Computed values

Within vdW-DF2, AuCd-type MoIr (-2% biaxial strain in the (001) plane) is found to have a density of states within about 0.2 eV of the Fermi level of 0.807 states/eV per atom, a mean Fermi velocity of 4.957 10⁵ m/s, an energy relative to the unstrained cell of 23.89 meV/atom and a mean in-plane stress, positive in tension of -12.03 GPa.
Within OFR2, MgRh2NiC (P4/mmm) (-0.8% biaxial strain in the (110) plane) is found to have a density of states within about 0.2 eV of the Fermi level of 0.276 states/eV per atom, an energy relative to the unstrained cell of 1.820 meV/atom and a mean in-plane stress, positive in tension of -2.852 GPa.
Within DFT-HSE06, Pt5 Ti1 (Cmmm, no. 65) (on the lattice of TiRu5) is found to have a density of states within about 0.2 eV of the Fermi level of 0.515 states/eV per atom.
Within DFT-r2SCAN, ordered ZrTiGe0.5Si0.5 (P4mm, no. 99) (+2% biaxial strain in the (001) plane) is found to have a density of states within about 0.2 eV of the Fermi level of 0.833 states/eV per atom, an energy relative to the unstrained cell of 11.57 meV/atom and a mean in-plane stress, positive in tension of 4.934 GPa.
Within rev-vdW-DF2, Ge1 Si1 Sn1 (C2/m, no. 12) (-2.4% biaxial strain in the (100) plane) is found to have a density of states within about 0.2 eV of the Fermi level of 0.048 states/eV per atom.
Within r²SCAN+rVV10, Mn1 O1 Zr3 (Pm-3m, no. 221) (-1% uniaxial strain along [110]) is found to have a density of states within about 0.2 eV of the Fermi level of 0.707 states/eV per atom, a spin polarisation near the Fermi level of -31.06 %, a largest spin moment on one atom of 4.076 μB, an energy relative to the unstrained cell of 0.850 meV/atom and a uniaxial stress, positive in tension of -1.534 GPa.
Al2 Co3 In1 (P4/mmm, no. 123) was studied in HSEsol, where its density of states within about 0.2 eV of the Fermi level equals 0.250 states/eV per atom, its shear modulus (Hill average) equals 123.6 GPa, its Young's modulus (Hill average) equals 306.2 GPa, its elastic constant C11 equals 361.8 GPa, its elastic constant C12 equals 97.31 GPa and its elastic constant C13 equals 132.7 GPa.
Within DFT-PBEsol, S1 Sc3 Se1 (P2/m, no. 10) is found to have a density of states within about 0.2 eV of the Fermi level of 0.883 states/eV per atom, a shear modulus (Hill average) of 44.64 GPa, a Young's modulus (Hill average) of 113.4 GPa, a Poisson's ratio (Hill average) of 0.270, a longitudinal speed of sound in a polycrystal of 5.887 km/s and a transverse speed of sound in a polycrystal of 3.306 km/s.
Al4 Sb1 Sn1 (P4/mmm, no. 123) was studied in DFT (LDA), where its density of states within about 0.2 eV of the Fermi level equals 0.455 states/eV per atom.
Bi1 In4 Sb3 (I4mm, no. 107) was studied in vdW-DF-cx, where its density of states within about 0.2 eV of the Fermi level equals 0.328 states/eV per atom.
Fe2 Mn2 Ni1 (I4mm, no. 107) (+0.5% uniaxial strain along [001]) was studied in DFT-r2SCAN, where its density of states within about 0.2 eV of the Fermi level equals 0.594 states/eV per atom, its spin polarisation near the Fermi level equals -52.25 %, its largest spin moment on one atom equals 3.849 μB, its energy relative to the unstrained cell equals 0.227 meV/atom and its uniaxial stress, positive in tension equals 0.581 GPa.
Within MS-B86bl, Al3 Pt1 Ru2 (Cmmm, no. 65) (at 3 GPa) is found to have a density of states within about 0.2 eV of the Fermi level of 0.238 states/eV per atom.
Within DFT-r2SCAN, C1 Sn1 Y1 Zr1 (P63mc, no. 186) is found to have a density of states within about 0.2 eV of the Fermi level of 0.253 states/eV per atom.
Ce1 Cu1 Ge1 (P63/mmc, no. 194) (-1.6% biaxial strain in the (0001) plane) was studied in AM05+SOC, where its density of states within about 0.2 eV of the Fermi level equals 2.780 states/eV per atom, its largest spin moment on one atom equals 0.619 μB and its largest orbital moment on one atom, in size equals 0.414 μB. Measurements on unstrained Ce1 Cu1 Ge1 (P63/mmc) find an ordered moment of 1.11 μB (for Ce, 1.5 K, neutron powder diffraction).
Within DFT-HSE06, B2 Nb1 Sc1 (Amm2, no. 38) is found to have a density of states within about 0.2 eV of the Fermi level of 0.320 states/eV per atom and a mean Fermi velocity of 5.554 10⁵ m/s.
Ag1 Ba1 Ga1 Zn2 (Imm2, no. 44) (at 4 GPa) was studied in AM05, where its density of states within about 0.2 eV of the Fermi level equals 0.484 states/eV per atom.
YAu2Si2 (I4/mmm) (on the lattice of YCu2Si2) was studied in DFT-HSE06, where its density of states within about 0.2 eV of the Fermi level equals 0.153 states/eV per atom.
Within r²SCAN+SOC, Ni2 Si2 V1 (I4/mmm, no. 139) is found to have a density of states within about 0.2 eV of the Fermi level of 0.322 states/eV per atom, a largest spin moment on one atom of 1.064 μB and a largest orbital moment on one atom, in size of 0.007 μB.
Hf1 Nb5 (C2/m, no. 12) was studied in r²SCAN+SOC, where its density of states within about 0.2 eV of the Fermi level equals 1.439 states/eV per atom.
Within DFT (LDA), Mo1 Ni1 Ru2 (P4/mmm, no. 123) is found to have a density of states within about 0.2 eV of the Fermi level of 0.685 states/eV per atom and a mean Fermi velocity of 4.570 10⁵ m/s.
PtPd3 (I4/mmm) was studied in WC, where its density of states within about 0.2 eV of the Fermi level equals 2.057 states/eV per atom, its mean Fermi velocity equals 2.657 10⁵ m/s and its energy relative to the Pm-3m structure equals 5.23 meV/atom.
Hf3 Ni2 Ta1 (Fmm2, no. 42) was studied in DFT (LDA), where its density of states within about 0.2 eV of the Fermi level equals 0.878 states/eV per atom.
Within DFT-r2SCAN, ZrNbTi2N4 (Pmm2) (on the lattice of ZrNbW2N4) is found to have a density of states within about 0.2 eV of the Fermi level of 0.506 states/eV per atom.
Within DFT-HSE06, Ga3 P1 Sb2 (P3m1, no. 156) (at 0.5 GPa) is found to have a density of states within about 0.2 eV of the Fermi level of 0.018 states/eV per atom.
Within mBEEF, δ′-niobium nitride is found to have a density of states within about 0.2 eV of the Fermi level of 0.187 states/eV per atom and a mean Fermi velocity of 4.651 10⁵ m/s.
NiTe (R-3m) (+2% uniaxial strain along [1-100], other dimensions held) was studied in HSE12s+SOC, where its density of states within about 0.2 eV of the Fermi level equals 0.543 states/eV per atom and its mean Fermi velocity equals 6.301 10⁵ m/s.
Al1 Lu2 Si2 (Immm, no. 71) (on the lattice of Hf2AlSi2) was studied in WC, where its density of states within about 0.2 eV of the Fermi level equals 0.428 states/eV per atom.
ZnGeAs2 (zinc germanium arsenide) (R3m, no. 160) was studied in DFT-r2SCAN, where its density of states within about 0.2 eV of the Fermi level equals 0.126 states/eV per atom and its energy relative to the I-42d structure equals 71.39 meV/atom.
Ca1 Cd2 In1 (Fm-3m, no. 225) (on the lattice of CaAg2In) was studied in DFT (LDA), where its density of states within about 0.2 eV of the Fermi level equals 0.314 states/eV per atom.
Within LDA+SOC, As1 Ba1 Ru1 (P4/nmm, no. 129) (+2% biaxial strain in the (001) plane) is found to have a density of states within about 0.2 eV of the Fermi level of 0.678 states/eV per atom.
Within mTASK, C1 Si4 (Imma, no. 74) is found to have a density of states within about 0.2 eV of the Fermi level of 0.087 states/eV per atom.
Within BEEF-vdW, Ge2 Nb2 Ti1 Y1 (P4mm, no. 99) (on the lattice of YScNb2Ge2) is found to have a density of states within about 0.2 eV of the Fermi level of 0.902 states/eV per atom.